| compound | symmetry | case | observed | functional | remark | theoretical VBM–CBM gap [eV] |
|---|---|---|---|---|---|---|
| stishovite (silica) | #136 | under +2.4% shear between [001] and [100] | unstrained SiO2 (P42/mnm): optical gap = 8.75 eV (single crystal, 290 K, optical absorption threshold) | GW (G0W0 from PBE) | - | 7.53 |
| Ge$_{3}$C | #156 | under +1.12% shear between [11$\bar{2}$0] and [1$\bar{1}$00] | - | GFN1-xTB (tight binding) | - | 0.00 |
| Cd$_{4}$HgS$_{2}$Te$_{3}$ | #8 | +2% (100) biaxial strain, out-of-plane dimension fixed | - | HSE06@PBE | - | 0.69 |
| MgGeN2 | P21/c | - | MgGeN2 (Pna21): band gap = 4.28 eV (film, optical transmittance) | DFT-HSE06 | - | 3.73 |
| Mg$_{2}$SSe | #156 | at p = 2 GPa | - | GW (G0W0 from PBE) | - | 4.36 |
| molybdenum sulfide selenide (MoSeS) | #164 | - | MoSeS (Janus 1H monolayer, P3m1): optical gap = 1.75 eV (monolayer, 77 K, photoluminescence) | HSE06@PBE | - | 1.06 |
| MgZn$_{3}$S$_{4}$ | #8 | - | Zn0.75Mg0.25S (alloy, P63mc): band gap = 3.95 eV (film, 300 K, optical transmission) | TPSS | - | 2.47 |
| LaYTa$_{2}$O$_{8}$ | #5 | -2.4% (100) biaxial strain, out-of-plane dimension fixed | - | DFT-PBE | - | 4.02 |
| InGaAl2O6 | Cm | - | - | HSE06@PBE | - | 4.51 |
| Pt3Pd5Si8 | Pm | +3.6% shear strain between [001] and [010] | - | DFT-r2SCAN | - | 0.00 |
| trigonal Mo₂SSeTe₂ | P3m1 | biaxial ε∥ = -1.5%, (0001) plane | - | PBE+D3(BJ) | - | 0.21 |
| YInSi$_{2}$O$_{7}$ | #5 | - | - | GW (G0W0 from PBE) | - | 5.87 |
| Sn$_{6}$PAs$_{3}$ | #166 | - | - | DFT-PBE | - | 0.00 |
| SiCO$_{4}$ | #4 | +2.4% (001) biaxial strain, out-of-plane dimension fixed | - | HSE06@PBE | - | 8.28 |
| Ti$_{4}$Co$_{7}$Al$_{6}$ | #229 | - | - | DFT-PBEsol | - | 0.00 |
| hexagonal lanthana | - | - | band gap = 5.5 eV (optical edge) | vdW-DF-C09 | - | 3.77 |
| Mg$_{3}$Zn$_{3}$In$_{4}$N$_{8}$ | #5 | - | - | PBE0 | - | 1.70 |
| PbB2GeO6 | R-3 | -1% biaxial strain in the (0001) plane | - | DFT-PBE | - | 3.62 |
| vanadium dioxide (VO$_{2}$) | #102 | - | VO2 (phase not stated): optical gap = 0.6 eV (threshold of d-d transitions, semiconducting phase, optical absorption) | PBEsol+U | not the ground state; doubtful: the cell isn't fully relaxed | 0.89 |
| Sn$_{3}$PtS$_{8}$ | #166 | (0001)-plane biaxial strain: +1.6% | - | HSE06@PBE | - | 1.80 |
| WSeS | P-6m2 | - | WSeS (P3m1): optical gap = 1.9 eV (film, 1 layer, 0 K, photoluminescence) | PBE0@PBE | - | 1.62 |
| WMoS$_{4}$ | #160 | [11$\bar{2}$0] axis strained by +3%, remaining dimensions unchanged | Mo0.5W0.5S2 (R3m): optical gap = 1.87 eV (nanostructure, 1 layer, 295 K, reflectance contrast) | PBE+D3(BJ) | - | 0.64 |
| HfNbO₄ | C2/m | - | - | DFT-PBEsol | - | 0.00 |
| lithium arsenide (Li$_{3}$As) | #225 | - | - | PBE0 | - | 2.49 |